DFT results

When trigonal Cd5ZnTe6 (P3m1, trigonal) (biaxial ε_∥ = +1.5%, (11-20) plane) is calculated with PET-OMAD-S (machine-learned potential), the energy relative to the unstrained cell is 3.135 meV/atom and the mean in-plane stress, positive in tension is 1.000 GPa.

When tetragonal Cd2ZnS3 (I-4m2, tetragonal) (under uniaxial strain of +1% in the [100] direction) is calculated with Stillinger-Weber (force field), the energy relative to the unstrained cell is 0.774 meV/atom and the uniaxial stress, positive in tension is 1.074 GPa.

When rhombohedral ordered Al0.6In0.4N (R-3m, rhombohedral) is calculated with MACE-MPA-0 (machine-learned potential), the formation energy is -0.53 eV per atom.

When rhombohedral ordered Mg0.5Zn0.5O (R3m, rhombohedral) is calculated with rigid-ion Morse (force field), the lowest optical phonon at the zone centre (negative if imaginary) is 112.0 cm⁻¹.

We ran MACE-MPA-0 (machine-learned potential) on rhombohedral Ti3VO6 (R3, rhombohedral) (under uniaxial strain of +1.5% in the [11-20] direction) and found that its energy relative to the unstrained cell is 1.063 meV/atom and its uniaxial stress, positive in tension is 2.165 GPa.

When CaZrTa2O8 (C2) (-0.5% biaxial strain in the (100) plane) is calculated with DFT (PBEsol), the longest distance from Zr to its first shell of neighbours is 2.363 Å and the strain normal to the (100) plane is 0.336 %.

We ran SevenNet-0 (machine-learned potential) on orthorhombic ScMnNi2P2 (Pmn21, orthorhombic) and found that its volume is 12.8 Å³ per atom.

When tetragonal ZrNbN2 (P4/mmm, tetragonal) (under uniaxial strain of -0.75% in the [100] direction) is calculated with DFT (PBE), the lattice constant c is 4.519 Å, the density is 7.719 g/cm³, the mean distance to the nearest neighbour is 2.247 Å, the shortest distance from Nb to its first shell of neighbours is 2.247 Å, the longest distance from Nb to its first shell of neighbours is 2.260 Å and the mean transverse strain is 0.229 %.

When hcp iron (under uniaxial strain of -1.5% in the [11-20] direction) is calculated with PET-OMAD-S (machine-learned potential), the energy relative to the unstrained cell is 3.436 meV/atom and the uniaxial stress, positive in tension is -7.626 GPa.

We ran DFT (PBE) on tetragonal LiTlBr2 (P4/mmm, tetragonal) and found that its volume is 27.7 Å³ per atom.

We ran DFT (PBEsol) on rhombohedral Ir3NiSi4 (R3, rhombohedral) and found that its density of states within about 0.2 eV of the Fermi level is 0.285 states/eV per atom.

When monoclinic BiSbTe3 (C2/m, monoclinic) is calculated with PBE+D3 (remark: doubtful: it includes the strain energy of another functional's geometry), the formation energy is -0.12 eV per atom.

In the lab, VO2 (P21/c) at ambient pressure shows a density of 4.65 g/cm³. In the lab, VO2 (VO2 (A_H), I4/m) at ambient pressure shows a = 8.476, c = 3.824 Å. When tetragonal vanadium dioxide (I4/m, tetragonal) (pressurized to 10 GPa) is calculated with DFT (PBE), the lattice constant a is 9.758 Å, the lattice constant c is 2.805 Å, the density is 4.125 g/cm³, the mean distance to the nearest neighbour is 1.819 Å, the shortest distance from O to its first shell of neighbours is 1.795 Å and the longest distance from O to its first shell of neighbours is 2.054 Å.

Experiment gives unstrained ZnSe (F-43m) a longitudinal speed of sound of 4.37 km/s, a transverse speed of sound of 2.46 km/s and a Debye temperature of 273 K (from elastic constants, from measured elastic constants). Experiment gives unstrained ZnSe (sphalerite, F-43m) a Poisson's ratio of 0.28 (CVD material). We ran DFT-LDA on hexagonal zinc selenide (P63mc, hexagonal) (cell parameters taken from ZnS) and found that its elastic constant C33 is 208.6 GPa, its elastic constant C44 is 19.65 GPa, its Poisson's ratio (Hill average) is 0.418, its longitudinal speed of sound in a polycrystal is 5.108 km/s, its transverse speed of sound in a polycrystal is 1.916 km/s and its elastic Debye temperature is 243.8 K.

When orthorhombic TiWSi4 (Amm2, orthorhombic) is calculated with TPSS, the volume is 13.8 Å³ per atom.

We ran revPBE on cubic TlO4Cl (F-43m, cubic) and found that its calculated band gap is 4.71 eV.

We ran PBEsol+D3(BJ) on trigonal ordered AlTe0.5Se0.25S0.25 (P3m1, trigonal) and found that its electron effective mass is 0.43 electron masses.

When rhombohedral YAgOSe (R3m, rhombohedral) (pressurized to 4 GPa) is calculated with PET-OMAD-S (machine-learned potential), the volume is 17.1 Å³ per atom.

We ran r2SCAN meta-GGA on tetragonal Ba2TiVO6 (P4/mmm, tetragonal) (under uniaxial strain of +1% in the [001] direction) and found that its mean transverse strain is -0.299 %.

We ran HSE06@PBE on α-NaS (P-62m) (at 2 GPa) and found that its calculated smallest direct gap is 2.838 eV.

When cubic Ti2VPt (Fm-3m, cubic) is calculated with r2SCAN meta-GGA, the density of states within about 0.2 eV of the Fermi level is 0.693 states/eV per atom, the mean Fermi velocity is 2.819 10⁵ m/s, the spin polarisation near the Fermi level is -67.85 %, the shear modulus (Hill average) is 71.43 GPa, the Young's modulus (Hill average) is 187.0 GPa and the elastic constant C11 is 261.4 GPa.

We ran PET-OMAD-S (machine-learned potential) on monoclinic ordered Sn0.5Si1.5GeC (Pm, monoclinic) (pressurized to 5 GPa) and found that its volume is 14.9 Å³ per atom.

When trigonal Cd2Ga2O5 (P-3m1, trigonal) (pressurized to 2 GPa) is calculated with rev-vdW-DF2, the volume is 11.6 Å³ per atom.

We ran DFT (PBE) on orthorhombic IrCuF8 (Imm2, orthorhombic) (under uniaxial strain of -0.75% in the [100] direction) and found that its largest spin moment on one atom is 1.182 μB.